Calculated properties

| Formula | Symmetry | Case | Method | Remark | Result | lab value |
|---|---|---|---|---|---|---|
| SnO | - | two-dimensional crystal | DFT (r2SCAN) | - | calculated smallest direct gap 3.125 eV | - |
| Ru3HgC | Pm-3m | -3% uniaxial strain along [110] | PET-OMat-S (machine-learned potential) | - | volume 14 Å³ per atom | - |
| InF₃ | No. 221 | -2% biaxial strain in the (110) plane | DFT-PBE | - | calculated band gap 3.7 eV | unstrained InF3 (R-3c): band gap = 8.2 eV |
| RuZr₆HfN₈ | No. 10 | - | PET-OMat-S (machine-learned potential) | without LO-TO splitting | highest zone-center phonon frequency 554 cm⁻¹ | - |
| rock-salt BaSe | No. 225 | - | DFT (r2SCAN) | - | mean electron effective mass 0.41 electron masses | - |
| cubic In₂Ge₂O₇ | - | +1% biaxial strain in the (110) plane | DFT (r2SCAN) | - | energy relative to the unstrained cell 2.273 meV/atom; mean in-plane stress, positive in tension 3.428 GPa | - |
| β-tin Si | - | -2.4% uniaxial strain along [110] | PET-OMAD-S (machine-learned potential) | - | volume 15 Å³ per atom | unstrained Si (Fd-3m): volume = 20.02 Å³/atom (300 K, diffraction) |
| Ti3AlC2 | P63/mmc | -2% biaxial strain in the (0001) plane | DFT-PBEsol | - | volume 12 Å³ per atom | - |